formula, space group, functional, remark, calculated band gap [eV], expt.
PbBr2, #60, HSEsol, -, 3.22, "PbBr2 (Pnma): band gap = 4.1 eV (8 K, two-photon excitation spectroscopy)"
Ca7N, #12, r2SCAN+rVV10, -, 0.00, -
La2CdIrO6, #14, PBE, -, 0.00, -
Li2RhGa2, #166, r²SCAN, -, 0.00, -
Ni2MnF6, #65, PBE, -, 0.67, -
TiP2Se3S3, #1, HSE06, -, 1.99, -
TlCl, #221, DD-RSH-CAM with spin-orbit coupling, -, 2.73, band gap = 3.22 eV (indirect)
Tl3NbSe4, #217, HSE06 with spin-orbit coupling, -, 2.25, -
LiRhRuI6, #43, r2SCAN+rVV10, -, 0.67, -
Li4SeO5, I4, HSE06, -, 4.20, -
Ba18Dy7Ga5O36, #147, HSE06, 4f levels left out, 4.91, -
RbAgPd2O4, #139, HSE06, -, 0.37, -
K5Ti3O8, #2, r2SCAN+U, -, 2.04, -
CrCoB2, #62, PBE, -, 0.00, -
Rb2PtAs2, #63, HSEsol, -, 1.24, -
Ac3SbSe3, #161, HSE06, -, 1.31, -